Formula, Symmetry, System, Theory, Result, expt.
HfNb4Sb3Te, Cm, (101) surface, RPBE, energy of hydrogen adsorption with the revised Perdew–Burke–Ernzerhof (RPBE) functional -0.09 eV, -
rhombohedral F6 In1 Lu1, R-3, -, r2SCAN+rVV10, calculated Eg^dir 5.59 eV, -
monoclinic Li4 O12 Ti5, C2/c, -, DD-r2SCANH, difference between the lowest direct and fundamental band gaps (E_dir − Eg) in DD-r2SCANH 0.08 eV, -
PbMgF6, R-3, -, r2SCAN+rVV10, volume 13.1 Å³ per atom, volume = 13.88 Å³/atom (diffraction)